Simulation summary

[r2SCAN] Al₅P₂AsSb₂ (R3m, rhombohedral), -1% equibiaxial strain in (0001): unit-cell parameter a = 4.054 Å, lattice parameter c = 50.61 Å, mass density = 3.564 g/cm^3, mean NN distance = 2.457 Å, shortest bond length from Al to its first coordination sphere = 2.372 Å, maximum first-shell bond length around aluminum = 2.656 Å
[r2SCAN] Sn₂Pb₃Se₂Te₃ (R3m, rhombohedral): unit-cell parameter a = 4.474 Å, lattice parameter c = 54.76 Å, mass density = 7.345 g/cm^3, mean NN distance = 3.127 Å, shortest bond length from Se to its first coordination sphere = 3.039 Å, maximum first-shell bond length around selenium = 3.118 Å
[r2SCAN] Li2ClI (I-42d): unit-cell parameter a = 5.941 Å, lattice parameter c = 11.86 Å, mass density = 2.796 g/cm^3, mean NN distance = 2.492 Å, shortest bond length from Li to its first coordination sphere = 2.399 Å, maximum first-shell bond length around lithium = 2.399 Å
[r2SCAN+D3(BJ)] Zr2PbGeS6Se2 (Cm), +0.5% biaxial strain in the (100) plane: unit-cell parameter a = 14.17 Å, cell length b = 3.702 Å, lattice parameter c = 10.87 Å, mass density = 4.731 g/cm^3, mean NN distance = 2.389 Å, shortest bond length from Zr to its first coordination sphere = 2.619 Å
[r2SCAN] Hf₃Rh₆Zn₂Ga (Immm, orthorhombic): unit-cell parameter a = 4.394 Å, cell length b = 6.284 Å, lattice parameter c = 13.17 Å, mass density = 12.36 g/cm^3, mean NN distance = 2.692 Å, shortest bond length from Zn to its first coordination sphere = 2.704 Å
[r2SCAN] Nb₄W₃Mo₂ (P3̄m1, trigonal): unit-cell parameter a = 4.540 Å, lattice parameter c = 8.401 Å, mass density = 12.35 g/cm^3, mean NN distance = 2.741 Å
[r2SCAN] KHS (P21/m), -2.4% biaxial strain in the (001) plane: unit-cell parameter a = 4.250 Å, cell length b = 4.809 Å, lattice parameter c = 6.636 Å, mass density = 1.797 g/cm^3, mean NN distance = 1.853 Å, shortest bond length from H to its first coordination sphere = 1.345 Å [expt.: KHS (P21/m): a = 4.306, b = 4.91, c = 6.538 Å (4 K, neutron powder diffraction, on the paper's own axes); unstrained KHS (B22, R-3m): density = 1.71 g/cm³]
[r2SCAN] RhNiSb (P4/nmm, tetragonal): unit-cell parameter a = 3.752 Å, lattice parameter c = 6.511 Å, mass density = 10.27 g/cm^3, mean NN distance = 2.527 Å
[r2SCAN] YSeO3F (P21/m), -0.75% uniaxial strain along [100]: unit-cell parameter a = 4.355 Å, cell length b = 7.015 Å, lattice parameter c = 6.575 Å, mass density = 3.898 g/cm^3, mean NN distance = 1.853 Å, shortest bond length from Y to its first coordination sphere = 2.171 Å
[r2SCAN] spinel ZnGa₂O₄ (Fd3̄m, cubic): unit-cell parameter a = 8.348 Å, mass density = 6.138 g/cm^3, mean NN distance = 1.980 Å, shortest bond length from Ga to its first coordination sphere = 1.995 Å, maximum first-shell bond length around gallium = 1.995 Å [expt.: a = 8.328 Å (spinel), density = 6.1544 g/cm³]
[r2SCAN] In₂Ga₂N₃As (Pmm2, orthorhombic), +1.2% equibiaxial strain in (010): unit-cell parameter a = 3.521 Å, cell length b = 3.578 Å, lattice parameter c = 10.24 Å, mass density = 6.257 g/cm^3, mean NN distance = 2.112 Å, shortest bond length from N to its first coordination sphere = 2.024 Å
[r2SCAN] Co₅Pd (P3̄m1, trigonal), at a pressure of 10 GPa: unit-cell parameter a = 2.515 Å, lattice parameter c = 12.19 Å, mass density = 9.974 g/cm^3, mean NN distance = 2.441 Å, shortest bond length from Co to its first coordination sphere = 2.419 Å, maximum first-shell bond length around cobalt = 2.618 Å
[r2SCAN+D3(BJ)] 3R-WS₂ (R3m, rhombohedral), +1.2% uniaxial strain parallel to [11̄00]: unit-cell parameter a = 3.197 Å, lattice parameter c = 18.51 Å, mass density = 7.593 g/cm^3, mean NN distance = 2.405 Å, shortest bond length from W to its first coordination sphere = 2.405 Å, maximum first-shell bond length around tungsten = 2.416 Å [expt.: unstrained WS2 (3R, R3m): density = 7.73 g/cm³; unstrained WS2 (R3m): a = 3.158, c = 18.49 Å (diffraction)]
[r2SCAN] Cd₃Zn₂Se₃Te₂ (Cm, monoclinic): unit-cell parameter a = 22.55 Å, cell length b = 4.316 Å, lattice parameter c = 6.097 Å, mass density = 5.573 g/cm^3, mean NN distance = 2.573 Å, angle β between the conventional lattice vectors a and c = 105.4 °
[r2SCAN+D3(BJ)] ordered HfSe₁.₅Te₀.₅ (Cm, monoclinic): unit-cell parameter a = 14.44 Å, cell length b = 3.808 Å, lattice parameter c = 6.588 Å, mass density = 7.433 g/cm^3, mean NN distance = 2.699 Å, angle β between the conventional lattice vectors a and c = 117.1 °
[r2SCAN] CoCN₂ (P6₃/mmc, hexagonal), -1% equibiaxial strain in (0001): unit-cell parameter a = 2.958 Å, lattice parameter c = 9.189 Å, mass density = 4.720 g/cm^3, mean NN distance = 1.427 Å, shortest bond length from Co to its first coordination sphere = 2.013 Å, maximum first-shell bond length around cobalt = 2.013 Å
[PBEsol] CdV₂O₆ (C2/m, monoclinic) (remark: doubtful): unit-cell parameter a = 10.06 Å, angle β between the conventional lattice vectors a and c = 101.8 ° [expt.: a = 9.37, c = 6.955 Å (powder X-ray diffraction, on the paper's own axes)]
[r2SCAN] Ga₃AlB₃N₇ (R3m, rhombohedral), at a pressure of 4 GPa: unit-cell parameter a = 2.910 Å, lattice parameter c = 50.28 Å, mass density = 4.954 g/cm^3, mean NN distance = 1.678 Å, shortest bond length from Al to its first coordination sphere = 1.823 Å, maximum first-shell bond length around aluminum = 1.827 Å
[HSE06] CdHgZn₂S₄ (Cm, monoclinic), at a pressure of 6 GPa: unit-cell parameter a = 14.38 Å, cell length b = 3.873 Å, lattice parameter c = 6.787 Å, mass density = 5.648 g/cm^3, mean NN distance = 2.344 Å, shortest bond length from Hg to its first coordination sphere = 2.473 Å
[r2SCAN] YN (P6₃/mmc, hexagonal): unit-cell parameter a = 4.018 Å, lattice parameter c = 4.905 Å, mass density = 4.983 g/cm^3, mean NN distance = 2.320 Å [expt.: YN (cubic, Fm-3m): density = 5.9 g/cm³ (theoretical (fully dense) density)]
[r2SCAN] SnSi5C6 (P3m1): unit-cell parameter a = 3.159 Å, lattice parameter c = 15.59 Å, mass density = 4.081 g/cm^3, mean NN distance = 1.897 Å
[PBEsol] ErFe₂Si₂ (I4/mmm, tetragonal): unit-cell parameter a = 3.881 Å, lattice parameter c = 9.563 Å, mass density = 7.726 g/cm^3, mean NN distance = 2.400 Å, shortest bond length from Fe to its first coordination sphere = 2.244 Å, maximum first-shell bond length around iron = 2.244 Å [expt.: a = 3.889, c = 9.899 Å (ThCr2Si2 type)]
[HSE06] Ta₂O₅ (Pmmn, orthorhombic): unit-cell parameter a = 3.836 Å, cell length b = 12.99 Å, lattice parameter c = 3.868 Å, mass density = 7.612 g/cm^3, mean NN distance = 1.901 Å, shortest bond length from Ta to its first coordination sphere = 1.859 Å [expt.: Ta2O5 (phase not stated): density = 8.2 g/cm³ (given as specific gravity)]
[r2SCAN] HgSb₂ (P3̄m1, trigonal): unit-cell parameter a = 4.265 Å, lattice parameter c = 5.668 Å, mass density = 8.261 g/cm^3, mean NN distance = 3.026 Å, mean bond length at the Sb site for 6-fold coordination = 3.067 Å